Calculated properties

Calculations on Au2NiSn (F-43m) with r²SCAN yield a calculated band-gap energy of 0.00 eV.

Calculations on NaH (Fm-3m) with MACE-MPA-0 (machine-learned potential) yield a polycrystalline shear modulus in the Voigt-Reuss-Hill approximation of 16.47 GPa, a Young's modulus (Voigt–Reuss–Hill average) of 39.93 GPa, an elastic modulus C11 of 41.21 GPa, an elastic modulus C12 of 14.04 GPa, an elastic modulus C44 of 18.74 GPa and a Hill-averaged Poisson ratio of 0.212.

With PBE+U, we obtain for Ni2WMoO8 (C2/m) a magnetic moment of 0.33 μ_B/atom.

With GGA-PBEsol, we obtain for SnSi3 (Fmm2) (biaxial ε_∥ = -0.75%, (010) plane) (remark: without LO-TO splitting) a highest optical phonon frequency at Γ of 483 cm^-1.

Calculations on Cu2PbSnTe4 (I-4) with SevenNet-0 (machine-learned potential) yield a volume of 33.5 Å3/atom.

With GGA-PBE, we obtain for MnFeNi (Fmm2) a magnetic moment of 0.00 μ_B/atom.

Calculations on ScInN2 (R-3m) (-4.5% uniaxial strain along [0001]) with optB88-vdW yield a calculated minimum direct energy gap of 2.251 eV.

Calculations on PtCu2Al (Cmmm) (same cell size and shape as NiCu2Al) with vdW-DF-cx yield a density of states within about 0.2 eV of the Fermi energy of 0.349 states/eV per atom and an avg. Fermi velocity v_F of 7.135 10⁵ m/s.

Calculations on Ba4SrMn5O15 (P4/mmm) with r²SCAN yield a largest local magnetic moment (spin contribution) of 3.430 μB.

With DFT-LDA, we obtain for SnGeSi2O8 (P2/m) (biaxially strained by +1.5% in the (001) plane, cell otherwise fixed) an electron effective mass m* of 0.29 m_0.

With MACE-MPA-0 (machine-learned potential), we obtain for GeSnMgO3 (Pmm2) (at 12 GPa) a volume of 12.7 Å3/atom.

With PET-MAD-S 1.6 (machine-learned potential), we obtain for MgZnSe2 (P3m1) a bulk elastic modulus of 53 GPa.

Calculations on In2AsSb (P3m1) with PBE+D3 (remark: without LO-TO splitting) yield a highest optical phonon frequency at Γ of 201 cm^-1.

With GGA-PBE, we obtain for Ba2TiVS6 (P-3m1) (biaxial ε_∥ = -2%, (0001) plane) a largest local magnetic moment (spin contribution) of 0.313 μB, a ΔE vs. the undeformed cell of 6.511 meV atom⁻¹ and an average of the two in-plane principal stresses (tension taken as positive) of -2.318 GPa.

With PET-OMat-S (machine-learned potential), we obtain for TaNbP2 (P-6) a frequency of the lowest Γ-point optical mode (negative values denote imaginary frequencies) of -41.31 cm^-1.

In experiments on SnO (P4/nmm), the volume is 17.48 Å³/atom (diffraction). With CHGNet 0.3.0 (machine-learned potential), we obtain for SnO (Fm-3m) a volume of 16.8 Å3/atom.

Calculations on In2GaAlO6 (R3) (biaxially strained by +3% in the (0001) plane, cell otherwise fixed) with GGA-PBEsol yield an electron effective mass m* of 0.20 m_0.

Calculations on Ru2Ir2Co (R3m) (+1.5% [0001] uniaxial strain) with PET-OMat-S (machine-learned potential) yield a volume of 13.7 Å3/atom.

Calculations on In8Te3Se3S2 (P3m1) (shear strain of +3.6% between the [11-20] and [0001] directions) with PBE+D3(BJ) yield a ΔE vs. the undeformed cell of 1.115 meV atom⁻¹ and a τ of 0.309 GPa.

Calculations on Sn3GeO4 (Cm) with DFT-LDA yield an electron effective mass m* of 0.33 m_0.

Calculations on a sheet of WSeTe with DFT-LDA (remark: doubtful) yield a conduction band minimum below the vacuum level of 4.11 eV.

Calculations on MgZnO2 (Cm) (+0.75% uniaxial strain along [100]) with rigid-ion Morse (force field) yield a volume of 11.9 Å3/atom.

Calculations on Cd3S2Se (P31m) with GGA-PBEsol yield a ΔH_f of -0.60 eV/atom.

With r2SCAN+D3(BJ), we obtain for Sb2PI (P3m1) (pressure: 6 GPa) a density of states within about 0.4 eV of the Fermi energy of 0.363 states/eV per atom.

Calculations on NaAu5 (P6/mmm) with GGA-PBEsol yield a volume of 20.0 Å3/atom.

With PBE0@PBE, we obtain for Mg2CdZnS4 (P3m1) (same cell size and shape as Mg2CdZnSe4) a calculated band-gap energy of 3.31 eV.

Calculations on BaMgOS (Cmcm) with MACE-MPA-0 (machine-learned potential) yield a ΔH_f of -2.22 eV/atom.

With PBE+U, we obtain for Na2CoF4 (P2_1/c) a largest local magnetic moment (spin contribution) of 2.770 μB.

With GGA-PBEsol, we obtain for Si2CO6 (C222) (pressure: 2.5 GPa) (remark: doubtful) a m_h* (harmonic average over directions) of 2.304 m_0.

Calculations on Y2NbTe2S (P-3m1) with r²SCAN yield a D_calc of 6.372 g cm⁻³, an average distance from each atom to its closest neighbor of 2.796 Å, an a-axis length of 3.952 Å, a lattice constant c of 10.75 Å and an avg. NN distance at the Nb site (6 neighbors) of 2.877 Å.

With GW (G0W0 from PBE), we obtain for SnPtS4 (P2/m) (biaxially strained by -2.25% in the (001) plane, cell otherwise fixed) a calculated band-gap energy of 1.36 eV.

With r²SCAN, we obtain for marcasite RuP2 (+3% [100] uniaxial strain) an electron effective mass m* of 0.59 m_0.